Task: estimate the PET-OMAD-S (machine-learned potential) result for LaNbO4 (I41/a).
Answer: volume 14.2 Å³/atom
In experiments on LaNbO4 (C2/c), the volume is 13.95 Å³/atom (diffraction).

Q: What does PET-MAD-S 1.6+D3(BJ) (machine-learned potential) give for lonsdaleite (carbon) (under 6 GPa pressure)?
A: The volume is 5.5 Å³/atom.
When C (P63/mmc) at ambient pressure is measured, the volume is 5.56 Å³/atom (diffraction).

Q: What does PBEsol0 give for rhombohedral Al₂NP (R3m, No. 160)?
A: The calculated smallest direct gap is 0.816 eV.

Q: What does PBE give for monoclinic Sn₃Si₅ (C2/c, No. 15)?
A: The formation energy is 0.10 eV/atom.

Q: What does LDA give for monoclinic Ga₅InN₆ (C2/m, No. 12) (remark: doubtful: it includes the strain energy of another functional's geometry)?
A: The formation energy is -0.26 eV/atom.

Q: What does PW91 give for PtAl2 (I4/mmm) (-3% biaxial strain in the (001) plane)?
A: The lowest optical phonon at the zone centre (negative if imaginary) is 185.5 cm⁻¹.

Task: estimate the PBEsol result for tetragonal Mg₂ScNbO₆ (P4/mmm, No. 123).
Answer: formation energy -2.49 eV/atom

Task: estimate the GFN1-xTB (tight binding) result for InGa3N3As (P3m1) (+1.2% uniaxial strain along [0001]).
Answer: energy relative to the unstrained cell 0.871 meV/atom and uniaxial stress, positive in tension 1.390 GPa

Q: What does LDA give for BeCd4Zn3O8 (Pm)?
A: The formation energy is -1.51 eV/atom.

Q: What does r2SCAN give for Tl2SnGeCl6 (Pm) (remark: doubtful)?
A: The mean electron effective mass is 1.17 m_e.

Q: What does vdW-DF-C09 give for orthorhombic HfV₃N₄ (Cmmm, No. 65)?
A: The volume is 9.4 Å³/atom.

Q: What does PET-OMAD-S+D3(BJ) (machine-learned potential) give for monoclinic GaAlB₂N₄ (Cm, No. 8) (under biaxial strain of +2.4% in the (001) plane, other dimensions fixed)?
A: The energy relative to the unstrained cell is 16.65 meV/atom and the mean in-plane stress, positive in tension is 12.97 GPa.

Task: estimate the PBEsol result for trigonal Pb₃HfZr₂O₉ (P3m1, No. 156) (biaxially strained by +3% in the (0001) plane).
Answer: lattice constant a 6.027 Å, lattice constant c 7.088 Å, density 8.389 g/cm³, mean distance to the nearest neighbour 2.125 Å, shortest distance from Hf to its first shell of neighbours 2.042 Å and longest distance from Hf to its first shell of neighbours 2.167 Å

Q: What does r2SCAN give for orthorhombic lead(II) chloride (biaxially strained by +2.25% in the (010) plane)?
A: The lattice constant a is 7.832 Å, the lattice constant b is 4.459 Å, the lattice constant c is 9.370 Å, the density is 5.646 g/cm³, the mean distance to the nearest neighbour is 2.848 Å and the shortest distance from Cl to its first shell of neighbours is 2.828 Å.
As measured, PbCl2 (Pnma) has a = 7.608, b = 4.525, c = 9.03 Å (diffraction, on the paper's own axes). As measured, unstrained PbCl2 (Pnma) has a density of 5.85 g/cm³ (293 K).

Q: What does PBE give for LaYV2O6 (P-3m1) (spins alternating (0001) planes)?
A: The largest spin moment on one atom is 1.644 μB.

Q: What does LDA give for ferruccite (NaBF4) (Cmcm) (+3.6% shear strain between [010] and [001])?
A: The mean electron effective mass is 0.61 m_e.